Computed values

compound & space group & theory & remark & atomic volume [Å3/atom] & lab value \\
\hline
Ta₃Co₂Cu & P4/mmm & HSE06 & - & 14.2 & - \\
Ba₄In₂TeSe₇ & P1 & PET-OMAD-S (machine-learned potential) & - & 31.3 & - \\
K3Sb2 & C2/c & r2SCAN+rVV10 & - & 38.3 & - \\
Y₃PdIn₅ & P6̄2m & PBEsol+U & - & 23.3 & - \\
NbV₃S₈ & Imm2 & r2SCAN+D3(BJ) & - & 17.9 & - \\
CoNi₂Zn & I4/mmm & PBEsol & - & 10.9 & - \\
InTaO₄ (indium tantalate) & C2/m & MACE-MPA-0 (machine-learned potential) & - & 14.8 & InTaO4 (P2/c): volume 11.98 Å³/atom (diffraction) \\
Ga2PAs & Pmc21 & BEEF-vdW & - & 22.5 & - \\
Fe₃Ga₂Ge₄ & Cmcm & r²SCAN & doubtful & 14.2 & - \\
Sc2Se2Te & Immm & HSE06 & - & 27.0 & - \\
Ag₄Au₅Cu₆ & R3 & r²SCAN & - & 16.6 & - \\
Y2Co2Ga & C2/c & PBEsol & - & 17.6 & - \\